DFT results

CdSn₄SeTe₄ (space group I4mm, #107)
functional: HSE06
theoretical band gap: 0.00 eV

Zn₂InAlO₅ (space group P6₃/mmc, #194)
functional: WC
theoretical band gap: 1.71 eV

SiZrO₄ (space group P4̄m2, #115), under an applied pressure of 3 GPa
functional: B3LYP
theoretical band gap: 4.25 eV
experimental value: SiZrO4 (phase not stated) at ambient pressure: band gap 6.5 eV (approximate)

α-NaAlO2 (space group R-3m)
functional: GW (G₀W₀@PBE)
theoretical band gap: 7.35 eV

InAlSb₂ (space group P4̄m2, #115)
functional: SCAN
theoretical band gap: 0.71 eV

MgCdSSe (space group R3m, #160)
functional: LDA
theoretical band gap: 1.45 eV

HfNiSi (space group F-43m), +1.5% uniaxial strain along [001]
functional: GW (G₀W₀@PBEsol)
theoretical band gap: 1.18 eV

WMo₃S₈ (space group Pmm2, #25), (010) in-plane biaxial strain of +3%, no out-of-plane cell relaxation
functional: rev-vdW-DF2
theoretical band gap: 0.50 eV

IrNi3Ge4 (space group P21/m)
functional: WC
theoretical band gap: 0.00 eV

Ag₂SnCl₆ (space group Fm3̄m, #225), in the K₂SnCl₆ lattice
functional: HSE06@PBE
theoretical band gap: 3.11 eV

Li₂NbTaO₆ (space group R3̄, #148), R3̄ ordered phase, 0% dissimilar pairs
functional: PBE
theoretical band gap: 3.95 eV

stishovite (SiO2) (space group P42/mnm), +1.2% uniaxial strain along [110]
functional: r²SCAN
theoretical band gap: 6.40 eV
experimental value: unstrained SiO2 (P42/mnm): optical gap 8.75 eV (single crystal, 290 K, optical absorption threshold)